Formula	Space group	System	Theory	Remark	Result	lab value
Na3PO4	I-42m	-	r²SCAN	doubtful	reciprocal of the direction-averaged inverse hole effective mass 7.332 m₀	-
In4S3Se3	P2/m	-	r2SCAN+D3(BJ)	-	conduction-band effective mass 0.27 m₀	-
BaSb2O6	P-31m	-	PBEsol	-	atomic volume 15.9 Å³/atom	volume 15.59 Å³/atom (294 K, diffraction)
MoHfN2	P-3m1	-1.6% biaxial strain in the (10-10) plane	r²SCAN	-	elastic strain energy 11.77 meV/atom; direction-averaged in-plane stress σip (positive for tension) -10.97 GPa	-
NiPdSi2	Pmm2	-	LDA	-	mean density of states in a window of roughly ±0.4 eV centred on EF 0.284 states/eV per atom	-
NaH2N	I-4	-	HSE06	-	theoretical Eg^dir 3.494 eV	-
B1 InN	-	-	WC	-	Voigt-Reuss-Hill Poisson ratio ν_VRH 0.256; longitudinal sound velocity vl (polycrystalline) 6.090 km/s; isotropic aggregate VS 3.488 km/s; Debye characteristic temperature from elastic data 496.3 K	InN (P63mc): Debye temperature 660 K (calorimetric, fit over narrow temperature range, heat capacity Debye fit)
HfZr2TiO8	C222	-	PET-OMat-S (machine-learned potential)	-	atomic volume 13.8 Å³/atom	-
alpha-AuTi3	Pm-3m	-	r²SCAN	-	theoretical energy gap 0.00 eV	AuTi3 (A15, Pm-3n): band gap 0 eV (a metal, no gap)
Pb3GeSe4	-	nanosheet	PBEsol	doubtful	CBM depth below vacuum 2.96 eV	-
Zn6SeS2Te3	P31m	+1.6% biaxial strain in the (0001) plane	PBEsol	-	lowest ω_opt(Γ) (< 0 if imaginary) 47.33 cm⁻¹	-
NbTaC	P3m1	+3% uniaxial strain along [0001]	PBE	-	atomic volume 14.3 Å³/atom	-
LaSc3N	Pm-3m	-	RPBE	-	theoretical energy gap 0.00 eV	-
Ag	-	+1% uniaxial strain along [001]	revPBE+D3(BJ)	-	mean density of states in a window of roughly ±0.2 eV centred on EF 0.257 states/eV per atom; mean magnitude of the group velocity on the Fermi surface 14.48 10⁵ m/s; elastic strain energy 0.051 meV/atom; uniaxial normal stress (compression negative) 0.409 GPa	-
NbVSe4	P-6m2	-1.6% biaxial strain in the (0001) plane	PBE+D3(BJ)	-	magnetic moment per atom 0.16 Bohr magnetons per atom	-
InTe	-	nanosheet	optB88-vdW	-	VBM depth below vacuum 5.61 eV	-